{"formula": "GeO₂Y₂", "sg": "I4/mmm, #139", "xc": "r2SCAN+rVV10, for the best-conducting or the mean polarisation", "energy of the lowest-lying plasmon mode for the most conducting or the mean polarization [eV]": 2.45}
{"formula": "O₄SnV", "sg": "Cmmm, #65", "xc": "hybrid DFT (HSE06)", "calculated electronic band gap [eV]": 2.7}
{"formula": "Ta4W", "sg": "I4/m", "xc": "r2SCAN+rVV10", "density ρ [g/cc]": 17.30, "energy relative to competing phases [meV/atom]": 0, "E_coh per atom [eV per atom]": 8.40, "density of states at the Fermi energy [per eV per atom]": 0.98}
{"formula": "Au₃Ba₂Si", "sg": "Imm2, #44", "xc": "r2SCAN+rVV10", "calculated electronic band gap [eV]": 0.0}
{"formula": "CaPtAl6", "sg": "P4/mmm", "xc": "DFT (r2SCAN)", "E_f [eV per atom]": -0.5}
{"formula": "Ag₂BaGeTe₄", "sg": "I222, #23", "xc": "r2SCAN+rVV10", "shear modulus [GPa]": 13, "E-modulus [GPa]": 33}
{"formula": "Zr3Cu4Ga4", "sg": "Immm", "xc": "DFT (r2SCAN)", "E_f [eV per atom]": -0.5}
{"formula": "O₁₇Pb₁₅Ti", "sg": "Pmm2, #25", "xc": "r2SCAN+rVV10", "calculated electronic band gap [eV]": 1.5}
{"formula": "IrY₂Zn", "sg": "P2₁/m, #11", "xc": "DFT (r2SCAN)", "net spin moment [μB/atom]": 0.0}
{"formula": "Bi₂Ge₂S₅", "sg": "P3̄m1, #164", "xc": "Meep, on r2SCAN+rVV10 with the gap of HSE06", "extinction ratio of the wire-grid polarizer at 193 nm [dB]": 8.7, "optical transmittance of the wire grid at a wavelength of 193 nm [%]": 26}
{"formula": "zinc-blende gallium mononitride", "sg": "F4̄3m, #216", "measured": "GaN (P63mc): thermal conductivity = 220 W/(m K) (n-type)", "xc": "Boltzmann equation in r2SCAN", "proportion of κ_L due to wave-like phonon tunnelling at 300 K (Boltzmann equation, r2SCAN) [%]": 1.00, "highest-to-lowest directional ratio of lattice thermal conductivity κ_l at 300 K obtained by solving the BTE with r2SCAN force constants": 1.00, "smallest eigenvalue of the κ_L tensor at 300 K (r2SCAN-BTE) [W m-1 K-1]": 224.11, "r2SCAN BTE mode-averaged phonon linewidth normalized by frequency at 300 K [%]": 0.20, "isotropic average of the lattice thermal conductivity at 300 K at the r2SCAN level [W m-1 K-1]": 224.1}
{"formula": "gamma-gallium monoselenide", "measured": "band gap = 2.1 eV (Photoluminescence)", "xc": "hybrid DFT (HSE06)", "calculated electronic band gap [eV]": 1.9}
{"formula": "C₂HfTa₃", "sg": "P3̄m1, #164", "case": "(202̄1) facet", "xc": "DFT (r2SCAN)", "E_surf [J/m²]": 2.5}
{"formula": "Hf₃N₄Nb", "sg": "R3̄m, #166", "xc": "DFT (r2SCAN)", "majority-minus-minority spin polarisation of the current [%]": 0.00, "ħω_p (minimum over directions) [eV]": 5.87, "ħω_p (largest principal component) [eV]": 8.22, "resistivity scaling figure of merit ρ_0 × λ [10⁻¹⁶ Ω m²]": 8.0, "resistivity–mean free path product along the most favorable axis [10⁻¹⁶ Ω m²]": 6.7, "ρλ along the worst axis [10⁻¹⁶ Ω m²]": 12.9}
{"formula": "HfSe", "sg": "P-6m2", "xc": "DFT (r2SCAN)", "shear modulus [GPa]": 83, "E-modulus [GPa]": 206}
{"formula": "Ca6PbO8", "sg": "Fm-3m", "xc": "DFT (r2SCAN)", "shear modulus [GPa]": 65, "E-modulus [GPa]": 162}